[r2SCAN+rVV10] La3NTe3 (Pnma): V/N = 30.6 Å³ per atom
[r2SCAN+rVV10] RbLa4InSb2Te2 (R-3m): V/N = 37.1 Å³ per atom
[r2SCAN+U] Ca2Ni5O12 (P-1): V/N = 11.2 Å³ per atom
[DFT-r2SCAN] MnFeRh2 (Fm-3m): V/N = 13.8 Å³ per atom
[DFT-r2SCAN] ErScNi (P-62m): V/N = 20.5 Å³ per atom
[DFT-r2SCAN] In2Zr6C3Se6 (P63/m): V/N = 20.6 Å³ per atom
[r2SCAN+rVV10] BaIrAl (P4/nmm): V/N = 24.8 Å³ per atom
[r2SCAN+rVV10] CdCl2 (P-3m1): V/N = 24.7 Å³ per atom [observed: CdCl2 (R-3m): volume = 24.94 Å³/atom (diffraction)]